PET-OMat-S (machine-learned potential) predicts that IrCo2NiSi8 (R3m, #160) has a bulk modulus of 147 GPa. PET-OMat-S (machine-learned potential) gives Ta2WCo9 (R3m, #160) a bulk modulus of 232 GPa. PET-OMAD-S (machine-learned potential) gives Hf3Si3N8 (R-3m, #166) a bulk modulus of 244 GPa. PET-MAD-S 1.6 (machine-learned potential) gives Hf7Nb2 (P-6m2) a bulk modulus of 104 GPa. SevenNet-0 (machine-learned potential) predicts that Hf5As5O2 (C2/m, #12) has a bulk modulus of 120 GPa. PET-MAD-S 1.6 (machine-learned potential) predicts that ordered W0.75Mo0.25Se3 (P4/mmm, #123) has a bulk modulus of 78 GPa. SevenNet-0 (machine-learned potential) gives Mg2Cu3Au (R-3m) a bulk modulus of 100 GPa. GGA-PBE predicts that Pd3Ir (Pm-3m, #221) has a bulk modulus of 212 GPa. MACE-MPA-0 (machine-learned potential) predicts that In2GaPAs2 (Imm2, #44) has a bulk modulus of 59 GPa. MACE-MPA-0 (machine-learned potential) gives PtTi3Si4 (Amm2, #38) a bulk modulus of 124 GPa. WC gives Au (Fm-3m) a bulk modulus of 167 GPa. Experimentally, Au (Fm-3m) has a bulk modulus of 173.2 GPa (298 K, isothermal). MACE-MPA-0 (machine-learned potential) gives AuInO2 (R-3m, #166) a bulk modulus of 108 GPa. SevenNet-l3i5 (machine-learned potential) gives iron monosilicide (P213, #198) (in the RuSi lattice) a bulk modulus of 35 GPa. Experiment gives FeSi (B20 cubic, P213) a bulk modulus of 168 GPa (300 K, high-pressure powder XRD). GGA-PBEsol gives In2AlAs3 (I-4m2, #119) a bulk modulus of 61 GPa. r2SCAN meta-GGA predicts that wurtzite cadmium telluride has a bulk modulus of 41 GPa. Measurements on CdTe (zincblende, F-43m) find a bulk modulus of 42 GPa. MACE-MPA-0 (machine-learned potential) gives NiCu2Hg (P4/mmm, #123) a bulk modulus of 124 GPa. r2SCAN meta-GGA predicts that ZnTe (P6222) has a bulk modulus of 54 GPa. In experiments on ZnTe (cubic ZnS type, F-43m), the bulk modulus is 51 GPa (mean cation polyhedral modulus, equals crystal's by symmetry). SevenNet-0 (machine-learned potential) gives In2YAl3N6 (Cm, #8) a bulk modulus of 147 GPa. SevenNet-0+D3(BJ) (machine-learned potential) gives ordered ScGa0.5Al0.5O3 (R3, #146) (in the In2GaAlO6 lattice) a bulk modulus of 158 GPa. GGA-PBEsol gives LaYAl2O6 (P4/mmm, #123) a bulk modulus of 212 GPa. rigid-ion Morse (force field) predicts that MgZn4O5 (P63mc) has a bulk modulus of 144 GPa. GGA-PBEsol gives YP (Fm-3m) a bulk modulus of 92 GPa. GFN1-xTB (tight binding) gives AlB3N2P2 (P3m1) a bulk modulus of 173 GPa. DFT-LDA gives bcc iron a bulk modulus of 259 GPa. Measurements on it find a bulk modulus of 173 GPa (single crystal, from single-crystal elastic constants). GGA-PBEsol predicts that palladium ditelluride (Pa-3, #205) (remark: doubtful: differences from other cells or methods may come from unequal k-meshes, smearings or other settings) has a bulk modulus of 91 GPa. Measurements on PdTe2 (trigonal layered CdI2-type, P-3m1) find a bulk modulus of 62.9 GPa (powder, 300 K, high-pressure XRD). SevenNet-0 (machine-learned potential) predicts that ThWB4 (Cmmm, #65) has a bulk modulus of 190 GPa. PET-OMat-S (machine-learned potential) gives bcc antimony a bulk modulus of 62 GPa. In the lab, Sb (R-3m) shows a bulk modulus of 38.3 GPa (298 K, isothermal). GGA-PBE gives CdCo6Ge6 (P6/mmm) a bulk modulus of 156 GPa. PET-OMat-S (machine-learned potential) predicts that FeZn5Te6 (P3m1, #156) has a bulk modulus of 42 GPa. GGA-PBEsol predicts that HgZn2S2Se (P3m1, #156) has a bulk modulus of 67 GPa. PET-OMat-S (machine-learned potential) gives GdYBi2 (R-3m, #166) a bulk modulus of 51 GPa. r2SCAN meta-GGA gives gahnite (zinc aluminate) a bulk modulus of 213 GPa. In the lab, ZnAl2O4 (Fd-3m) shows a bulk modulus of 201.7 GPa (normal spinel, high-pressure powder X-ray diffraction).